Calculated properties

r²SCAN predicts that LiCoF4 in Cmmm has an atomic volume of 10.5 Å^3/atom. As measured, LiCoF4 (P21/c) has a volume of 10.65 Å³/atom (diffraction).